Calculated properties

When InAlS3 (R32) is calculated with PBE, the atomic volume is 20.1 Å^3/atom.

When InAlCdTe4 (I-4, no. 82) is calculated with PBEsol+D3(BJ), the atomic volume is 31.0 Å^3/atom.

We ran MACE-MPA-0 (machine-learned potential) on Sn2GeSi11C2 (Cm, no. 8) and found that its atomic volume is 19.1 Å^3/atom.

When SnGa2Cd3O8 (Cm, no. 8) is calculated with MACE-MPA-0 (machine-learned potential), the atomic volume is 13.4 Å^3/atom.

When scandium aluminate (R-3, no. 148) is calculated with LDA, the atomic volume is 9.8 Å^3/atom. As measured, ScAlO3 (Pnma) has a volume of 9.30 Å³/atom (diffraction).

We ran optB88-vdW on BiSbBr6 (R3, no. 146) and found that its atomic volume is 35.4 Å^3/atom.

When Al2NP (R3m, no. 160) is calculated with PET-OMat-S (machine-learned potential), the atomic volume is 15.2 Å^3/atom.

We ran rev-vdW-DF2 on InGa2Se3 (Cm) and found that its atomic volume is 26.5 Å^3/atom.

We ran r2SCAN+rVV10 on NbMoSi3C5 (Cm) and found that its atomic volume is 11.6 Å^3/atom.

We ran r2SCAN+D3(BJ)-ATM on wurtzite magnesium telluride and found that its atomic volume is 33.3 Å^3/atom. As measured, it has a volume of 33.00 Å³/atom (diffraction).

We ran PET-OMat-S (machine-learned potential) on PbSnBa2S4 (P2_1, no. 4) and found that its atomic volume is 31.6 Å^3/atom.

When NiCoSi4 (P4/nmm, no. 129) is calculated with PBE, the atomic volume is 13.0 Å^3/atom.

When NbSnS4 (P2/m) is calculated with PBE+D3(BJ), the atomic volume is 21.0 Å^3/atom.

When SnSSe (Imma, no. 74) is calculated with PBEsol, the atomic volume is 24.8 Å^3/atom.

When Fe4Co (R-3m) is calculated with MEAM (force field), the atomic volume is 11.6 Å^3/atom.

When SnGeO4 (I-4m2, no. 119) is calculated with PBE, the atomic volume is 12.6 Å^3/atom.

When W (Im-3m) is calculated with PBEsol, the atomic volume is 15.7 Å^3/atom. Experimentally, W (Im-3m) has a volume of 15.85 Å³/atom (298 K, diffraction).

When Heusler Zn2AgAu is calculated with PET-OMAD-S (machine-learned potential), the atomic volume is 15.2 Å^3/atom. In experiments on Zn2AgAu (Fm-3m), the volume is 15.60 Å³/atom (diffraction).

When HfSiO4 (I41/amd) is calculated with PBE, the atomic volume is 10.9 Å^3/atom. In the lab, it shows a volume of 10.73 Å³/atom (diffraction).

When NaTl-type LiCd (Fd-3m) is calculated with PBE, the atomic volume is 19.1 Å^3/atom.

We ran PET-MAD-S 1.6 (machine-learned potential) on SrBa (Pm-3m, no. 221) and found that its atomic volume is 59.7 Å^3/atom.

When C2GeSi5 (Cm, no. 8) is calculated with PET-OMat-S (machine-learned potential), the atomic volume is 15.5 Å^3/atom.

We ran PET-OMat-S (machine-learned potential) on Al4Y (Imma, no. 74) and found that its atomic volume is 19.1 Å^3/atom.

When niobium monocarbide (Immm, no. 71) is calculated with PET-MAD-S 1.6 (machine-learned potential), the atomic volume is 11.4 Å^3/atom. As measured, NbC (Fm-3m) has a volume of 11.16 Å³/atom (diffraction).